{"compound": "Tl2HgSiSe4", "space_group": "I-42m", "system": "+1.5% biaxial strain in the (100) plane", "method": "TASK", "calculated smallest direct gap [eV]": 2.070}
{"compound": "K3RbAg2Bi2", "space_group": "Pm", "method": "HSE", "lowest optical phonon at the zone centre (negative if imaginary) [cm⁻¹]": 43.29}
{"compound": "ilmenite-type LiNbO3", "space_group": "R-3", "system": "+0.5% biaxial strain in the (0001) plane", "method": "GGA-PBEsol", "volume [Å³/atom]": 11, "measured": "unstrained LiNbO3 (R-3): volume = 11.26 Å³/atom (diffraction)"}
{"compound": "Sr3PCl3", "space_group": "Pm-3m", "method": "PET-OMAD-S (machine-learned potential)", "longitudinal speed of sound in a polycrystal [km/s]": 4.561, "transverse speed of sound in a polycrystal [km/s]": 2.680, "elastic Debye temperature [K]": 284.1}
{"compound": "Mo2CrS2Se4", "space_group": "P3m1", "system": "(0001) biaxial strain, ε = -2%", "method": "LDA+U", "remark": "not the ground state; doubtful", "volume [Å³/atom]": 18}
{"compound": "Sn4S7Se", "space_group": "R3m", "method": "DFT-LDA", "remark": "doubtful", "hole mass (harmonic mean over directions) [m_e]": 0.850}
{"compound": "rhombohedral perovskite LaAlO3", "method": "DFT-LDA", "remark": "doubtful: it includes the strain energy of another functional's geometry", "formation energy [eV/atom]": -3.7, "measured": "formation enthalpy = -3588 kJ/mol for La2Al2O6 (298 K)"}
{"compound": "BeMg3SeTeS2", "space_group": "Cm", "system": "uniaxially strained by +1.6% along [010], zero transverse strain", "method": "HSE", "calculated band gap [eV]": 3.4}